Calculated properties

| Formula | Space group | Functional | Remark | Result | experiment |
|---|---|---|---|---|---|
| inverse Heusler Fe2CoSi | F-43m | HSE06+D3 | - | length of lattice vector a 5.546 angstrom | a = 5.64 Å (polycrystal, 295 K, powder X-ray diffraction) |
| 2H-WSe₂ | #194 | PBE0 | - | length of lattice vector a 3.286 angstrom; c-axis lattice parameter 14.768 angstrom | a = 3.282, c = 12.937 Å (2H) |
| CdCr₂Se₄ spinel | - | revTPSS | - | length of lattice vector a 10.773 angstrom | a = 10.74 Å (cubic spinel, 300 K, X-ray diffraction) |
| HfAg | #129 | DFT-LDA | - | length of lattice vector a 3.365 angstrom; c-axis lattice parameter 6.433 angstrom | - |
| CoCO₃ | #167 | HSE06+D3 | D3 may have made this false | length of lattice vector a 4.642 angstrom; c-axis lattice parameter 14.822 angstrom | a = 4.658, c = 14.958 Å (calcite type (cobalticalcite), 299 K, X-ray diffraction) |
| B2 NiAl | #221 | RPBE | - | length of lattice vector a 2.916 angstrom | a = 2.88 Å |
| HoVO4 | I41/amd | revPBE | - | length of lattice vector a 7.220 angstrom; c-axis lattice parameter 6.324 angstrom | a = 7.06, c = 6.25 Å (diffraction) |
| USi₂ | #141 | LAK | - | length of lattice vector a 4.032 angstrom; c-axis lattice parameter 14.069 angstrom | a = 3.922, c = 14.154 Å |
| EuIrGe3 | I4mm | optB86b-vdW | - | length of lattice vector a 4.429 angstrom; c-axis lattice parameter 10.034 angstrom | a = 4.43, c = 10.041 Å (tetragonal BaNiSn3-type, powder XRD) |
| Cr₃Si | #223 | revPBE+D3 | - | length of lattice vector a 4.447 angstrom | a = 4.55 Å (Cr3Si type (A15)) |
| CsSnI₃ | #62 | r2SCAN+D4 | it relaxed far from the starting structure | length of lattice vector a 8.838 angstrom; unit-cell edge length b 12.373 angstrom; c-axis lattice parameter 8.488 angstrom | a = 10.35, b = 4.763, c = 17.684 Å (300 K, X-ray diffraction, on the paper's own axes) |
| spinel CdIn₂S₄ | - | HSE06 hybrid DFT | - | length of lattice vector a 10.906 angstrom | a = 10.797 Å |
| B2 ScCu | #221 | RPBE | - | length of lattice vector a 3.297 angstrom | a = 3.257 Å (experimental lattice constant quoted from earlier work) |
| zinc-blende ZnS | #216 | HSE06 hybrid DFT | - | length of lattice vector a 5.426 angstrom | a = 5.41 Å (cubic (c-ZnS)) |
| CaZn2P2 | P-3m1 | revTPSS | - | length of lattice vector a 4.006 angstrom; c-axis lattice parameter 6.768 angstrom | a = 4.038, c = 6.836 Å (CaAl2Si2 type, X-ray diffraction) |
| HfPtSn | F-43m | optB86b-vdW | - | length of lattice vector a 6.339 angstrom | a = 6.31 Å (diffraction) |